{"formula": "cubic KNiMoF6", "sg": "F-43m", "xc": "r²SCAN", "theoretical Eg^dir [eV]": 3.00}
{"formula": "TmPd2Sn", "sg": "Fm-3m", "expt.": "volume 19.14 Å³/atom (diffraction)", "xc": "GGA-PBE", "average volume per atom [Å3/atom]": 19.1}
{"formula": "cubic Ru2ZrIn", "sg": "Fm-3m", "xc": "GGA-PBEsol", "average volume per atom [Å3/atom]": 16.4}
{"formula": "MgCo6P4", "sg": "I4/mmm", "xc": "r²SCAN", "magnetic moment per atom [μB/atom]": 0.00}
{"formula": "trigonal Rb2TiI6", "sg": "P-3m1", "xc": "HSE", "theoretical Eg^dir [eV]": 1.68}
{"formula": "orthorhombic La2CuAuGa4", "sg": "Amm2", "xc": "r²SCAN+rVV10", "ΔEf [eV atom⁻¹]": -0.70}
{"formula": "triclinic CsSbSe3", "sg": "P-1", "xc": "optB86b-vdW", "ΔEf [eV atom⁻¹]": -0.58}
{"formula": "monoclinic C2Cl4F2", "sg": "C2/m", "xc": "r²SCAN+rVV10", "magnetic moment per atom [μB/atom]": 0.00}
{"formula": "Rb2ScInCl6", "sg": "Fm-3m", "xc": "HSE", "theoretical bandgap energy [eV]": 3.29}
{"formula": "hexagonal Th5Ge3B", "sg": "P6_3/mcm", "xc": "r²SCAN", "magnetic moment per atom [μB/atom]": 0.00}
{"formula": "La4I2BrCl3", "sg": "Cm", "xc": "HSEsol", "magnetic moment per atom [μB/atom]": 0.00}
{"formula": "cubic GdPd6Pt", "sg": "Fm-3m", "xc": "r²SCAN", "remark": "the magnetic order is undecided", "magnetic moment per atom [μB/atom]": 0.85}
{"formula": "cubic LaNiBe12", "sg": "Fm-3c", "xc": "r²SCAN+rVV10", "ΔEf [eV atom⁻¹]": -0.16}
{"formula": "monoclinic ordered Sr0.5Ca0.5SiN2", "sg": "P2_1", "xc": "r²SCAN", "ΔEf [eV atom⁻¹]": -1.40}
{"formula": "tetragonal Sr2MnO3Cl", "sg": "P4/nmm", "xc": "r²SCAN+U", "ΔEf [eV atom⁻¹]": -2.74}
{"formula": "Bi2O2S", "sg": "R-3", "xc": "HSE", "theoretical bandgap energy [eV]": 2.46}
{"formula": "monoclinic LiLa2O2(AsO4)", "sg": "C2", "xc": "r²SCAN", "magnetic moment per atom [μB/atom]": 0.00}
{"formula": "trigonal CeLuPaO6", "sg": "P-3m1", "xc": "r²SCAN+U", "rigidity modulus [GPa]": 67, "Young's modulus [GPa]": 178}
{"formula": "Zr2Co2Sn", "sg": "P4/mbm", "xc": "GGA-PBE", "density ρ [g/cm^3]": 8.16, "decomposition energy (negative if stable) [meV per atom]": 11, "atomization energy per atom [eV atom⁻¹]": 5.55, "electronic DOS g(EF) [per eV per atom]": 0.85}
{"formula": "tetragonal RbMnSb", "sg": "P4/nmm", "expt.": "ordered moment 4.22 μB (for Mn, at 9.9 K, by neutron diffraction)", "xc": "GGA-PBE", "max. atomic moment [μ_B]": 3.94, "magnetization [T]": 0.00, "lowest energy among non-FM spin configurations, referenced to FM [meV per magnetic atom]": -332}
{"formula": "cubic Rb2AgLuI6", "sg": "Fm-3m", "xc": "HSE", "average volume per atom [Å3/atom]": 43.3}
{"formula": "tetragonal CsInH4", "sg": "P4/mmm", "xc": "r²SCAN", "magnetic moment per atom [μB/atom]": 0.00}
{"formula": "beta-Sn", "sg": "I4_1/amd", "expt.": "density 7.28 g/cm³ (white (β), 298 K), cohesive energy 3.14 eV per atom (0 K)", "xc": "GGA-PBE", "density ρ [g/cm^3]": 6.94, "decomposition energy (negative if stable) [meV per atom]": 41, "atomization energy per atom [eV atom⁻¹]": 3.13, "electronic DOS g(EF) [per eV per atom]": 0.49}
{"formula": "tetragonal SrFeN2", "sg": "I-42d", "xc": "r²SCAN", "ΔEf [eV atom⁻¹]": -0.48}
{"formula": "orthorhombic ordered Fe2Ga0.75Al0.25", "sg": "Immm", "xc": "r²SCAN", "density ρ [g/cm^3]": 7.61, "atomization energy per atom [eV atom⁻¹]": 4.19, "electronic DOS g(EF) [per eV per atom]": 0.608}
{"formula": "cubic Cs2KSmCl6", "sg": "Fm-3m", "xc": "r²SCAN+rVV10", "ΔEf [eV atom⁻¹]": -2.51}
{"formula": "CoPt3O4", "sg": "C2/m", "xc": "r²SCAN+U", "density ρ [g/cm^3]": 12.17, "decomposition energy (negative if stable) [meV per atom]": 77, "electronic DOS g(EF) [per eV per atom]": 0.10}
{"formula": "orthorhombic YReOs2B2", "sg": "Cmmm", "xc": "BEEF-vdW", "average volume per atom [Å3/atom]": 13.7}
{"formula": "monoclinic H2Cl2O5", "sg": "Cm", "xc": "r²SCAN+D4", "density ρ [g/cm^3]": 2.05}
{"formula": "2H-WSe2", "expt.": "volume 20.15 Å³/atom (diffraction)", "xc": "r²SCAN+D4", "average volume per atom [Å3/atom]": 20.8}
{"formula": "hexagonal CsScS2", "sg": "P6_3/mmc", "xc": "HSE", "theoretical Eg^dir [eV]": 3.59}
{"formula": "orthorhombic Ba2HgTe3", "sg": "Cmcm", "xc": "r²SCAN+rVV10", "density ρ [g/cm^3]": 6.21, "atomization energy per atom [eV atom⁻¹]": 3.57}